{"compound": "AsIn5PSb3", "space_group": "Imm2", "method": "HSE06", "computed Eg [eV]": 0.23}
{"compound": "BaY2S3", "space_group": "P-3m1", "method": "PBEsol", "computed Eg [eV]": 0.00}
{"compound": "FeTi4Zn", "space_group": "P4/mmm", "method": "PBEsol", "computed Eg [eV]": 0.00}
{"compound": "Fe3Al2B2", "space_group": "Cmmm", "system": "(110) surface, 11.4 Å film", "method": "HSE06", "computed Eg [eV]": 0.00}
{"compound": "Au4Cd4InSn3", "space_group": "P-43m", "method": "r2SCAN", "computed Eg [eV]": 0.00}
{"compound": "PtB (platinum monoboride)", "space_group": "P-3m1", "system": "(10-10) surface, 10.6 Å thick layer", "method": "PBEsol", "computed Eg [eV]": 0.00}
{"compound": "(100) H4PdRb2 surface", "space_group": "P42/mnm", "system": "11.6 Å thick layer", "method": "BEEF-vdW", "computed Eg [eV]": 2.68}
{"compound": "Hf2Zr3N4", "space_group": "P-3m1", "system": "(10-10) surface, 8.3 Å film", "method": "r2SCAN", "computed Eg [eV]": 0.00}
{"compound": "AgI2In4LiSe6", "space_group": "P1", "method": "TASK", "computed Eg [eV]": 1.85}
{"compound": "NbPd2", "system": "(010) slab, ca. 10 Å thick, outermost palladium exchanged for nickel", "method": "HSE12", "computed Eg [eV]": 0.00}
{"compound": "(010) SnTa5 surface", "space_group": "Cmmm", "system": "20.5 Å thick layer", "method": "HSE06", "computed Eg [eV]": 0.00}
{"compound": "Tl2HgSiTe4", "space_group": "I-42m", "system": "(001) surface, 17.5 Å film", "method": "HSE06", "computed Eg [eV]": 0.00}
{"compound": "NbTaTi3", "system": "(110) slab, about 10 Å thick, orientation given in the ordered crystal's axes, with vanadium in place of the outermost niobium", "method": "BEEF-vdW", "computed Eg [eV]": 0.00}
{"compound": "(010) IrZnZr2 surface", "space_group": "P21/m", "system": "4.3 Å thick layer", "method": "SG4", "computed Eg [eV]": 0.00}
{"compound": "Ti6AuGa5", "space_group": "Immm", "system": "(001) surface, 11.8 Å film", "method": "r²SCAN+SOC", "computed Eg [eV]": 0.00}
{"compound": "(010) BiSbSc2 surface", "space_group": "Pbcm", "system": "10.8 Å thick layer", "method": "v2-sregTM", "computed Eg [eV]": 0.00}
{"compound": "(110) CoCuInNb surface", "space_group": "F-43m", "system": "6.5 Å thick layer", "method": "HISS+SOC", "computed Eg [eV]": 0.00}
{"compound": "(110) Al2BiSb surface", "space_group": "I-42d", "system": "4.4 Å thick layer", "method": "r²SCAN+rVV10", "computed Eg [eV]": 1.48}
{"compound": "HgZn4SSe4", "space_group": "F222", "method": "vdW-DF2", "computed Eg [eV]": 0.66}
{"compound": "AlFeHfRh", "system": "(110) slab, ca. 9 Å thick, outermost aluminum exchanged for indium", "method": "PBEsol", "computed Eg [eV]": 0.00}
{"compound": "(010) C6TaV5 surface", "space_group": "C2/m", "system": "4.4 Å thick layer", "method": "HSE06", "computed Eg [eV]": 0.00}
{"compound": "(100) CGe3Si4 surface", "space_group": "I-42m", "system": "5.2 Å thick layer", "method": "HSE06", "computed Eg [eV]": 0.00}
{"compound": "CdZn4O5", "space_group": "I-4", "system": "(100) surface, 11.0 Å film", "method": "WC", "computed Eg [eV]": 0.81}
{"compound": "(110) BaCa4Zn surface", "space_group": "P4/mmm", "system": "10.8 Å thick layer", "method": "HSE06", "computed Eg [eV]": 0.00}
{"compound": "(11-20) Al2CoCuNi surface", "space_group": "P3m1", "system": "7.8 Å thick layer", "method": "vdW-DF2", "computed Eg [eV]": 0.00}
{"compound": "(110) LiTl surface", "space_group": "Pm-3m", "system": "16.9 Å thick layer", "method": "PBEsol", "computed Eg [eV]": 0.00}
{"compound": "(001) CoLa3 surface", "space_group": "Pnma", "system": "6.5 Å thick layer", "method": "HSE06", "computed Eg [eV]": 0.00, "lab value": "bulk CoLa3 (Pnma): band gap 0 eV (a metal, no gap)"}
{"compound": "(11-20) BaPtSr surface", "space_group": "P3m1", "system": "8.8 Å thick layer", "method": "HSE03", "computed Eg [eV]": 0.00}
{"compound": "InBi2Se4", "space_group": "R-3m", "system": "sheet, 2 layers", "method": "rVV10", "computed Eg [eV]": 0.00}
{"compound": "(001) Cu2NiSn4 surface", "space_group": "C2/m", "system": "15.4 Å thick layer", "method": "BEEF-vdW", "computed Eg [eV]": 0.00}
{"compound": "HfPd5Sc4", "space_group": "P4/mmm", "method": "HSE06", "computed Eg [eV]": 0.00}
{"compound": "Ag6CsRbS4", "space_group": "C2/m", "method": "HSE06", "computed Eg [eV]": 3.04}